Calculated properties

PBEsol gives UAu2Sn (R-3m) an a-axis length of 4.915 Å, a unit-cell edge length c of 12.00 Å, a calculated density of 14.89 g/cm3 and a nearest-neighbor distance averaged over all atoms of 2.992 Å.
r2SCAN gives C$_2$Ge$_2$Si$_3$ (R3m) an a-axis length of 3.445 Å, a unit-cell edge length c of 61.23 Å, a calculated density of 4.013 g/cm3, a nearest-neighbor distance averaged over all atoms of 2.047 Å, a minimum first-shell distance around Ge of 1.980 Å and a distance from Ge to its farthest first-shell neighbor of 2.373 Å.
HSE06 predicts that AlBi2S4Cl (C2/m, no. 12) (under 1.5 GPa) has an a-axis length of 11.96 Å, a b lattice parameter of 3.741 Å, a unit-cell edge length c of 9.085 Å, a calculated density of 5.643 g/cm3, a nearest-neighbor distance averaged over all atoms of 2.548 Å and an average Al-site bond length (6 nearest neighbors) of 2.445 Å.
r2SCAN gives W3Ge (Pm-3n) an a-axis length of 4.969 Å, a calculated density of 16.89 g/cm3 and a nearest-neighbor distance averaged over all atoms of 2.558 Å.
r2SCAN predicts that Cu$_7$Rh (P-6m2) (under an applied pressure of 10 GPa) has an a-axis length of 3.990 Å, a unit-cell edge length c of 7.131 Å, a calculated density of 9.253 g/cm3, a nearest-neighbor distance averaged over all atoms of 2.313 Å, a minimum first-shell distance around Cu of 2.303 Å and a distance from Cu to its farthest first-shell neighbor of 2.609 Å.
r2SCAN predicts that LaO$_6$Sr$_2$W (C2/m) has an a-axis length of 10.13 Å, a b lattice parameter of 5.945 Å, a unit-cell edge length c of 6.024 Å, a calculated density of 6.560 g/cm3, a nearest-neighbor distance averaged over all atoms of 2.130 Å and a β (conventional cell) of 124.1 deg.
r2SCAN gives YScTl2Se4 (P-1) (P2/m order) an a-axis length of 4.068 Å, a b lattice parameter of 7.049 Å, a unit-cell edge length c of 8.074 Å, a calculated density of 6.435 g/cm3 and a nearest-neighbor distance averaged over all atoms of 2.908 Å.
r2SCAN+D3(BJ) predicts that C$_6$H$_{13}$ClN$_2$ (Cmc2$_1$) (under an applied pressure of 1 GPa) (remark: doubtful: two programs disagree under rVV10) has an a-axis length of 6.894 Å. Experiment gives C6H13ClN2 (Cmc21) a = 7.263, b = 10.065, c = 10.079 Å (120 K, diffraction, on the paper's own axes).
r2SCAN gives NiAl2 (C2/m) (-0.75% biaxial strain in the (100) plane) an a-axis length of 13.39 Å, a b lattice parameter of 2.758 Å, a unit-cell edge length c of 4.426 Å, a calculated density of 4.755 g/cm3, a nearest-neighbor distance averaged over all atoms of 2.480 Å and a minimum first-shell distance around Ni of 2.451 Å.
r2SCAN+rVV10 predicts that CoMn$_2$O$_4$S$_2$ (Cm) has an a-axis length of 15.36 Å, a b lattice parameter of 2.887 Å, a unit-cell edge length c of 5.246 Å, a calculated density of 4.240 g/cm3, a nearest-neighbor distance averaged over all atoms of 1.974 Å and a β (conventional cell) of 90.87 deg.
r2SCAN predicts that FeMn$_5$ (Cm) (-1.6% isotropic strain within the (100) plane) has an a-axis length of 9.071 Å, a b lattice parameter of 2.410 Å, a unit-cell edge length c of 5.719 Å, a calculated density of 9.043 g/cm3, a nearest-neighbor distance averaged over all atoms of 2.378 Å and a minimum first-shell distance around Mn of 2.365 Å.
PBEsol gives Sc2Ni9Ga (P4/mmm) (-2.4% biaxial strain in the (001) plane) an a-axis length of 3.547 Å, a unit-cell edge length c of 11.04 Å, a calculated density of 8.226 g/cm3, a nearest-neighbor distance averaged over all atoms of 2.492 Å, a minimum first-shell distance around Ni of 2.476 Å and a distance from Ni to its farthest first-shell neighbor of 2.605 Å.
HSE06+D3 predicts that C18H16Cl2N4Pd (P-1) (at 1.5 GPa) has an a-axis length of 6.861 Å, a b lattice parameter of 7.563 Å, a unit-cell edge length c of 9.196 Å, a calculated density of 1.952 g/cm3, a nearest-neighbor distance averaged over all atoms of 1.200 Å and a minimum first-shell distance around Cl of 2.290 Å. Experiment gives C18H16Cl2N4Pd (P-1) a = 7.166, b = 7.916, c = 9.529 Å (293 K, X-ray diffraction, on the paper's own axes).
r2SCAN gives Hf$_5$MoRu$_4$ (P4/mmm) an a-axis length of 3.234 Å, a unit-cell edge length c of 16.37 Å, a calculated density of 13.51 g/cm3 and a nearest-neighbor distance averaged over all atoms of 2.800 Å.
r2SCAN predicts that HfPbSe$_3$ (Amm2) has an a-axis length of 5.208 Å, a b lattice parameter of 7.317 Å, a unit-cell edge length c of 7.595 Å, a calculated density of 7.145 g/cm3 and a nearest-neighbor distance averaged over all atoms of 2.624 Å.
HSE06 gives Al$_2$Ga$_2$MgO$_8$Zn (Imm2) an a-axis length of 5.768 Å, a b lattice parameter of 5.847 Å, a unit-cell edge length c of 8.235 Å, a calculated density of 4.916 g/cm3, a nearest-neighbor distance averaged over all atoms of 1.934 Å and a minimum first-shell distance around Mg of 1.950 Å.
PBEsol gives Cd$_3$SSe$_2$TeZn (Amm2) an a-axis length of 4.214 Å, a b lattice parameter of 8.549 Å, a unit-cell edge length c of 12.08 Å, a calculated density of 5.497 g/cm3 and a nearest-neighbor distance averaged over all atoms of 2.554 Å.
r2SCAN gives Ba2In2O5 (Ima2) an a-axis length of 16.71 Å, a b lattice parameter of 6.144 Å, a unit-cell edge length c of 5.989 Å, a calculated density of 6.311 g/cm3, a nearest-neighbor distance averaged over all atoms of 2.218 Å and a minimum first-shell distance around Ba of 2.645 Å. Experimentally, it has a = 16.754, b = 6.105, c = 5.973 Å (diffraction, on the paper's own axes).
r2SCAN predicts that Be$_3$Pb$_3$S$_2$Se$_4$ (Cm) has an a-axis length of 15.21 Å, a b lattice parameter of 3.840 Å, a unit-cell edge length c of 10.34 Å, a calculated density of 5.659 g/cm3, a nearest-neighbor distance averaged over all atoms of 2.335 Å and a β (conventional cell) of 91.06 deg.
PBEsol predicts that Al$_4$Co$_5$Ti$_3$ (Pmm2) has an a-axis length of 2.859 Å, a b lattice parameter of 4.070 Å, a unit-cell edge length c of 13.07 Å, a calculated density of 5.961 g/cm3 and a nearest-neighbor distance averaged over all atoms of 2.478 Å.
r2SCAN predicts that BaNb$_4$O$_{12}$Sr (P2/m) (+1.2% isotropic strain within the (100) plane) has an a-axis length of 5.945 Å, a b lattice parameter of 3.920 Å, a unit-cell edge length c of 10.62 Å, a calculated density of 5.289 g/cm3, a nearest-neighbor distance averaged over all atoms of 1.989 Å and a minimum first-shell distance around Nb of 1.873 Å.
PBEsol gives CGaMnV (P-3m1) an a-axis length of 2.885 Å, a unit-cell edge length c of 12.50 Å, a calculated density of 6.917 g/cm3 and a nearest-neighbor distance averaged over all atoms of 2.137 Å.
HSE06+D3 gives C$_6$H$_4$BrNO (P2$_1$) (under an applied pressure of 8 GPa) an a-axis length of 6.525 Å, a b lattice parameter of 3.466 Å, a unit-cell edge length c of 10.94 Å, a calculated density of 2.635 g/cm3, a nearest-neighbor distance averaged over all atoms of 1.205 Å and a minimum first-shell distance around C of 1.073 Å. Measurements on C6H4BrNO (P21) find a = 6.436, b = 3.837, c = 12.878 Å (single crystal, 100 K, single-crystal diffraction, on the paper's own axes).
r2SCAN gives AsIn$_4$PSb$_2$ (Amm2) (under an applied pressure of 1 GPa) an a-axis length of 4.413 Å, a b lattice parameter of 8.826 Å, a unit-cell edge length c of 12.50 Å, a calculated density of 5.517 g/cm3, a nearest-neighbor distance averaged over all atoms of 2.654 Å and an average In-site bond length (4 nearest neighbors) of 2.706 Å.
HSE06 predicts that BaTl2Se2O8 (R-3m) has an a-axis length of 5.930 Å, a unit-cell edge length c of 22.81 Å, a calculated density of 5.966 g/cm3 and a nearest-neighbor distance averaged over all atoms of 1.903 Å.
r2SCAN predicts that FePt4PdSb (P4/mmm) has an a-axis length of 3.951 Å, a unit-cell edge length c of 7.451 Å, a calculated density of 15.20 g/cm3 and a nearest-neighbor distance averaged over all atoms of 2.709 Å.
HSE06+D3 predicts that Bi4Te4SeS (P2/m) (uniaxial strain ε = -2.25% along [010]) has an a-axis length of 7.422 Å, a b lattice parameter of 4.166 Å, a unit-cell edge length c of 10.61 Å, a calculated density of 7.610 g/cm3, a nearest-neighbor distance averaged over all atoms of 3.010 Å and a minimum first-shell distance around Bi of 2.995 Å.
r2SCAN predicts that CsCl-type GaRh has an a-axis length of 3.006 Å, a calculated density of 10.55 g/cm3 and a nearest-neighbor distance averaged over all atoms of 2.603 Å. In experiments on it, a = 3.006 Å (B2).
HSE06 predicts that Cd$_2$SSe$_3$Te$_2$Zn$_4$ (Cm) (-3% isotropic strain within the (001) plane) has an a-axis length of 21.19 Å, a b lattice parameter of 4.086 Å, a unit-cell edge length c of 7.397 Å, a calculated density of 5.521 g/cm3, a nearest-neighbor distance averaged over all atoms of 2.467 Å and a minimum first-shell distance around S of 2.314 Å.
r2SCAN+rVV10 gives MoNb$_3$Se$_2$Te$_6$ (P3m1) (-1% uniaxial strain parallel to [1-100]) an a-axis length of 3.567 Å, a unit-cell edge length c of 27.56 Å, a calculated density of 7.052 g/cm3, a nearest-neighbor distance averaged over all atoms of 2.726 Å, a minimum first-shell distance around Te of 2.720 Å and a distance from Te to its farthest first-shell neighbor of 2.789 Å.
r2SCAN predicts that Ag$_6$PS$_6$Sb (R3) has an a-axis length of 10.73 Å, a unit-cell edge length c of 9.265 Å, a calculated density of 5.354 g/cm3 and a nearest-neighbor distance averaged over all atoms of 2.355 Å.
r2SCAN predicts that NbNi$_2$Si$_2$Ta (Pmn2$_1$) (under an applied pressure of 16 GPa) has an a-axis length of 3.598 Å, a b lattice parameter of 6.068 Å, a unit-cell edge length c of 6.885 Å, a calculated density of 9.885 g/cm3, a nearest-neighbor distance averaged over all atoms of 2.349 Å and a minimum first-shell distance around Si of 2.234 Å.